First-principles data

With r2SCAN, we obtain for thortveitite-type thulium pyrosilicate (at 300 K) a lattice thermal conductivity of 9.0 W/(m K), an isotopically pure lattice thermal conductivity of 9.1 W/(m K), a lattice thermal conductivity in 100 nm grains of 5.3 W/(m K), a lattice thermal diffusivity of 4.0 mm²/s, an isochoric heat capacity of 2.26 MJ/(m³ K) and a heat capacity weighted anharmonic linewidth percent of frequency of 1.7.
With r2SCAN, we obtain for KBiO2 (C2/c) (at 300 K) a lattice thermal conductivity (a) of 2.2 W/(m K), a lattice thermal conductivity (b) of 1.2 W/(m K) and a lattice thermal conductivity (c) of 2.3 W/(m K).
Calculations on AuSiP (R3m) (at 600 K) with r2SCAN yield a lattice thermal conductivity of 9.7 W/(m K), an isotopically pure lattice thermal conductivity of 9.7 W/(m K), a lattice thermal conductivity in 100 nm grains of 7.2 W/(m K), a lattice thermal diffusivity of 5.0 mm²/s, an isochoric heat capacity of 1.95 MJ/(m³ K) and a heat capacity weighted anharmonic linewidth percent of frequency of 5.7.
When As2Se3 (amorphous) is measured, the thermal conductivity is 0.205 W/(m K). When As2Se3 (phase not stated) is measured, the thermal conductivity is 1.4 W/(m K) (polycrystal, 300 K, approximate value). Calculations on arsenic(III) selenide (P-1) (at 300 K) with r²SCAN+rVV10 yield a lattice thermal conductivity (a) of 1.1 W/(m K), a lattice thermal conductivity (b) of 0.86 W/(m K) and a lattice thermal conductivity (c) of 0.48 W/(m K).
With r2SCAN, we obtain for YAlCO (P63mc) (at 600 K) a lattice thermal conductivity (a) of 9.0 W/(m K), a lattice thermal conductivity (b) of 9.0 W/(m K) and a lattice thermal conductivity (c) of 8.6 W/(m K).
With r²SCAN+rVV10, we obtain for CdSnSb2 (I-42d) (at 600 K) a lattice thermal conductivity of 2.2 W/(m K), an isotopically pure lattice thermal conductivity of 2.2 W/(m K), a lattice thermal conductivity in 100 nm grains of 1.3 W/(m K), a lattice thermal diffusivity of 1.9 mm²/s, an isochoric heat capacity of 1.19 MJ/(m³ K) and a heat capacity weighted anharmonic linewidth percent of frequency of 4.0.
Calculations on TlBa3US6 (R-3c) (at 300 K) with r²SCAN+rVV10 yield a lattice thermal conductivity (a) of 1.0 W/(m K), a lattice thermal conductivity (b) of 1.0 W/(m K) and a lattice thermal conductivity (c) of 1.2 W/(m K).
Calculations on BaSiAs2 (I-42d) (at 300 K) with r²SCAN+rVV10 yield a lattice thermal conductivity of 1.8 W/(m K), an isotopically pure lattice thermal conductivity of 1.8 W/(m K), a lattice thermal conductivity in 100 nm grains of 1.3 W/(m K), a lattice thermal diffusivity of 1.2 mm²/s, an isochoric heat capacity of 1.43 MJ/(m³ K) and a heat capacity weighted anharmonic linewidth percent of frequency of 1.8.
Calculations on ferrous orthosilicate (Pnma) (at 600 K) with r²SCAN+U yield a lattice thermal conductivity of 2.3 W/(m K), an isotopically pure lattice thermal conductivity of 2.3 W/(m K), a lattice thermal conductivity in 100 nm grains of 2.2 W/(m K), a lattice thermal diffusivity of 0.69 mm²/s, an isochoric heat capacity of 3.38 MJ/(m³ K) and a heat capacity weighted anharmonic linewidth percent of frequency of 6.7.
Measurements on PdSe2 (Pbca) find a thermal conductivity of 25.35 W/(m K) (nanostructure, 7.2 nm, in the basal plane, 295 K, micro-Raman thermometry). With r2SCAN, we obtain for palladium diselenide (C2/c) (at 300 K) a lattice thermal conductivity of 8.3 W/(m K), an isotopically pure lattice thermal conductivity of 8.6 W/(m K), a lattice thermal conductivity in 100 nm grains of 5.3 W/(m K), a lattice thermal diffusivity of 4.4 mm²/s, an isochoric heat capacity of 1.87 MJ/(m³ K) and a heat capacity weighted anharmonic linewidth percent of frequency of 0.63.
With r2SCAN, we obtain for ThAgPO (P4/nmm) (at 600 K) (remark: These force constants put the top of the spectrum at 499 cm⁻¹, where frozen waves give 563, so the fit is doubtful) a lattice thermal conductivity (a) of 3.5 W/(m K), a lattice thermal conductivity (b) of 3.5 W/(m K) and a lattice thermal conductivity (c) of 0.99 W/(m K).
Calculations on CuAuAl2O4 (P-6m2) (at 600 K) with r2SCAN yield a lattice thermal conductivity (a) of 17 W/(m K), a lattice thermal conductivity (b) of 17 W/(m K) and a lattice thermal conductivity (c) of 9.8 W/(m K).
With r2SCAN, we obtain for Ag2ZnGeS4 (Pmn21) (at 300 K) a lattice thermal conductivity of 1.2 W/(m K), an isotopically pure lattice thermal conductivity of 1.2 W/(m K), a lattice thermal conductivity in 100 nm grains of 0.86 W/(m K), a lattice thermal diffusivity of 0.70 mm²/s, an isochoric heat capacity of 1.76 MJ/(m³ K) and a heat capacity weighted anharmonic linewidth percent of frequency of 3.8.
With r²SCAN+rVV10, we obtain for Na2Te (Fm-3m) (at 300 K) a lattice thermal conductivity of 4.4 W/(m K), an isotopically pure lattice thermal conductivity of 4.4 W/(m K), a lattice thermal conductivity in 100 nm grains of 2.7 W/(m K), a lattice thermal diffusivity of 3.4 mm²/s, an isochoric heat capacity of 1.27 MJ/(m³ K) and a heat capacity weighted anharmonic linewidth percent of frequency of 2.0.
Calculations on TiAl3-type Pd3In (I4/mmm) (at 600 K) with r2SCAN (remark: metallic, and in good metals electrons carry most of the heat; by r2SCAN, their part is 170 W/(m K) at 300 K; the lattice part leaves out scattering by electrons, so may be too high) yield a lattice thermal conductivity (a) of 2.7 W/(m K), a lattice thermal conductivity (b) of 2.7 W/(m K) and a lattice thermal conductivity (c) of 3.5 W/(m K).
With r2SCAN, we obtain for Zr2FeNiSb2 (R3m) (at 300 K) a lattice thermal conductivity of 16 W/(m K), an isotopically pure lattice thermal conductivity of 17 W/(m K), a lattice thermal conductivity in 100 nm grains of 10 W/(m K), a lattice thermal diffusivity of 7.8 mm²/s, an isochoric heat capacity of 2.05 MJ/(m³ K) and a heat capacity weighted anharmonic linewidth percent of frequency of 0.50.
With r2SCAN, we obtain for Ba4ZrO6 (R-3c) (at 600 K) a lattice thermal conductivity of 1.3 W/(m K), an isotopically pure lattice thermal conductivity of 1.3 W/(m K), a lattice thermal conductivity in 100 nm grains of 1.2 W/(m K), a lattice thermal diffusivity of 0.58 mm²/s, an isochoric heat capacity of 2.18 MJ/(m³ K) and a heat capacity weighted anharmonic linewidth percent of frequency of 7.5.
With r²SCAN+U, we obtain for CrSiF6 (P-1) (at 600 K) a lattice thermal conductivity of 2.1 W/(m K), an isotopically pure lattice thermal conductivity of 2.1 W/(m K), a lattice thermal conductivity in 100 nm grains of 2.0 W/(m K), a lattice thermal diffusivity of 0.65 mm²/s, an isochoric heat capacity of 3.25 MJ/(m³ K) and a heat capacity weighted anharmonic linewidth percent of frequency of 6.7.
Calculations on K2NiF4 (I4/mmm) (at 300 K) with r²SCAN+U yield a lattice thermal conductivity of 2.8 W/(m K), an isotopically pure lattice thermal conductivity of 2.8 W/(m K), a lattice thermal conductivity in 100 nm grains of 2.2 W/(m K), a lattice thermal diffusivity of 1.1 mm²/s, an isochoric heat capacity of 2.48 MJ/(m³ K) and a heat capacity weighted anharmonic linewidth percent of frequency of 4.8.
Calculations on Sr2Mg2P3 (C2/m) (at 300 K) with r2SCAN yield a lattice thermal conductivity (a) of 2.7 W/(m K), a lattice thermal conductivity (b) of 4.5 W/(m K) and a lattice thermal conductivity (c) of 2.9 W/(m K).
With r2SCAN, we obtain for SrY2Si3O10 (P-1) (at 600 K) a lattice thermal conductivity (a) of 2.0 W/(m K), a lattice thermal conductivity (b) of 1.7 W/(m K) and a lattice thermal conductivity (c) of 1.9 W/(m K).
Calculations on Hg2As3Br (C2/c) (at 600 K) with r²SCAN+rVV10 yield a lattice thermal conductivity (a) of 0.60 W/(m K), a lattice thermal conductivity (b) of 0.48 W/(m K) and a lattice thermal conductivity (c) of 0.47 W/(m K).
Calculations on MnGaNbO6 (P42nm) (at 300 K) with r²SCAN+U yield a lattice thermal conductivity of 8.8 W/(m K), an isotopically pure lattice thermal conductivity of 8.8 W/(m K), a lattice thermal conductivity in 100 nm grains of 6.0 W/(m K), a lattice thermal diffusivity of 3.0 mm²/s, an isochoric heat capacity of 2.95 MJ/(m³ K) and a heat capacity weighted anharmonic linewidth percent of frequency of 2.3.
With r2SCAN, we obtain for wurtzite-derived Zn3WN4 (at 600 K) a lattice thermal conductivity (a) of 16 W/(m K), a lattice thermal conductivity (b) of 14 W/(m K) and a lattice thermal conductivity (c) of 18 W/(m K).
Calculations on BiCrTeO6 (P-31c) (at 300 K) with r²SCAN+U yield a lattice thermal conductivity of 6.4 W/(m K), an isotopically pure lattice thermal conductivity of 6.5 W/(m K), a lattice thermal conductivity in 100 nm grains of 4.7 W/(m K), a lattice thermal diffusivity of 2.7 mm²/s, an isochoric heat capacity of 2.41 MJ/(m³ K) and a heat capacity weighted anharmonic linewidth percent of frequency of 1.1.
With r²SCAN+U, we obtain for CoVO3 (P-1) (at 600 K) a lattice thermal conductivity of 4.7 W/(m K), an isotopically pure lattice thermal conductivity of 4.7 W/(m K), a lattice thermal conductivity in 100 nm grains of 3.7 W/(m K), a lattice thermal diffusivity of 1.2 mm²/s, an isochoric heat capacity of 3.81 MJ/(m³ K) and a heat capacity weighted anharmonic linewidth percent of frequency of 4.7.
Calculations on Ba4Ir2O9 (P-3m1) (at 300 K) with r2SCAN (remark: metallic, and in good metals electrons carry most of the heat; the lattice part leaves out scattering by electrons, so may be too high) yield a lattice thermal conductivity (a) of 2.2 W/(m K), a lattice thermal conductivity (b) of 2.2 W/(m K) and a lattice thermal conductivity (c) of 1.5 W/(m K).
With r2SCAN, we obtain for ZnTi(BO3)2 (P21/c) (at 300 K) a lattice thermal conductivity (a) of 3.3 W/(m K), a lattice thermal conductivity (b) of 3.3 W/(m K) and a lattice thermal conductivity (c) of 3.7 W/(m K).
Calculations on CeHf7O16 (P1) (at 600 K) with r2SCAN yield a lattice thermal conductivity (a) of 3.4 W/(m K), a lattice thermal conductivity (b) of 3.5 W/(m K) and a lattice thermal conductivity (c) of 3.3 W/(m K).
Calculations on Zn2NiSeO6 (C2/c) (at 600 K) with r²SCAN+U yield a lattice thermal conductivity of 5.4 W/(m K), an isotopically pure lattice thermal conductivity of 5.4 W/(m K), a lattice thermal conductivity in 100 nm grains of 3.5 W/(m K), a lattice thermal diffusivity of 1.5 mm²/s, an isochoric heat capacity of 3.62 MJ/(m³ K) and a heat capacity weighted anharmonic linewidth percent of frequency of 3.6.
Calculations on Ba2CaAg2S4 (C2/m) (at 300 K) with r²SCAN+rVV10 yield a lattice thermal conductivity of 1.2 W/(m K), an isotopically pure lattice thermal conductivity of 1.2 W/(m K), a lattice thermal conductivity in 100 nm grains of 0.87 W/(m K), a lattice thermal diffusivity of 0.71 mm²/s, an isochoric heat capacity of 1.63 MJ/(m³ K) and a heat capacity weighted anharmonic linewidth percent of frequency of 5.3.
Calculations on La3O4Br (Cmcm) (at 300 K) with r2SCAN yield a lattice thermal conductivity of 3.4 W/(m K), an isotopically pure lattice thermal conductivity of 3.4 W/(m K), a lattice thermal conductivity in 100 nm grains of 2.8 W/(m K), a lattice thermal diffusivity of 2.0 mm²/s, an isochoric heat capacity of 1.74 MJ/(m³ K) and a heat capacity weighted anharmonic linewidth percent of frequency of 2.7.